- ReWS<sub>4</sub>, freestanding sheet, uniaxial strain of +2% in the sheet plane, transverse to the shortest primitive vector: r2SCAN DOS near E<sub>F</sub> (about ±0.2 eV) 0.422 states/eV per atom
- trigonal Sn<sub>6</sub>In<sub>3</sub>CuAu<sub>2</sub> (#156), under biaxial strain of +0.8% in the (0001) plane: PBEsol out-of-plane strain ε<sub>⊥</sub> for the (0001) orientation -0.728 %
- orthorhombic SnCa<sub>2</sub>O<sub>4</sub> (#55), -0.5% uniaxial strain parallel to [001]: PET-MAD-S 1.6+D3(BJ) (machine-learned potential) atomic volume 12.8 A^3/atom; vs observed: unstrained SnCa2O4 (Pbam): volume 13.02 Å³/atom (diffraction)
- tetragonal Ti<sub>2</sub>ZrPb<sub>3</sub>O<sub>9</sub> (#99): PBE E<sub>f</sub> -2.35 eV/atom
- cubic Ti<sub>2</sub>SrBaO<sub>6</sub> (#225), at 7.5 GPa: PBEsol calculated VBM–CBM gap 1.77 eV; vs observed: Ba0.5Sr0.5TiO3 (alloy, Pm-3m): optical gap 3.96 eV (film)
- In2Al2N3Sb (P3m1), at 0.5 GPa: rev-vdW-DF2 atomic volume 16.6 A^3/atom
- TiAu (Pm-3m), on the lattice of TiZn: MACE-MPA-0 (machine-learned potential) (remark: without LO-TO splitting) ω<sub>max</sub>(Γ) 188 cm⁻¹
- monoclinic In<sub>3</sub>PAsSb (#8): PBEsol calculated density 5.420 g/cc, nearest-neighbor distance averaged over all atoms 2.611 Å, lattice parameter a 14.45 Å, b lattice parameter 4.355 Å, cell parameter along the c axis 6.156 Å, conventional unit cell angle β 115.2 °